According to WC, V2CoSn in Immm (on the lattice of V2CoGa) has a density of states within about 0.2 eV of the Fermi level of 0.754 states/eV per atom and a mean Fermi velocity of 3.063 10⁵ m/s.
According to HSE06, RuIr4Ni5 in P3m1 has a calculated band gap of 0.00 eV.
At the r2SCAN-L level, D019 Fe3Ge in P63/mmc (+1.2% uniaxial strain along [0001]) shows a density of states within about 0.2 eV of the Fermi level of 0.527 states/eV per atom, a spin polarisation near the Fermi level of -21.10 % and a largest spin moment on one atom of 2.261 μB. Experiment gives unstrained Fe3Ge (hexagonal kagome, Mn3Sn type, P63/mmc) an ordered moment of 2 μB (for Fe).
According to r2SCAN, ThZrTiO6 in Cm (+0.8% uniaxial strain along [100]) (remark: doubtful) has a hole mass (harmonic mean over directions) of 1.569 m_e.
According to r2SCAN+SOC, PdTe2 (palladium ditelluride) in P-3m1 has a volume of 25.3 Å³/atom. In experiments on it, the volume is 23.90 Å³/atom (113 K, diffraction).
At the HSE06 level, K3AuSn4 in Pmmn (at 2 GPa) shows a volume of 33.4 Å³/atom.
According to PBEsol, Hf2CSe in P63/mmc (+0.8% biaxial strain in the (0001) plane) has a density of states within about 0.2 eV of the Fermi level of 0.171 states/eV per atom, an energy relative to the unstrained cell of 1.861 meV/atom and a mean in-plane stress, positive in tension of 2.570 GPa.
According to mBEEF, Ta2Ir5RuGe4 in I4/mmm (+0.8% biaxial strain in the (001) plane) has a calculated band gap of 0.00 eV.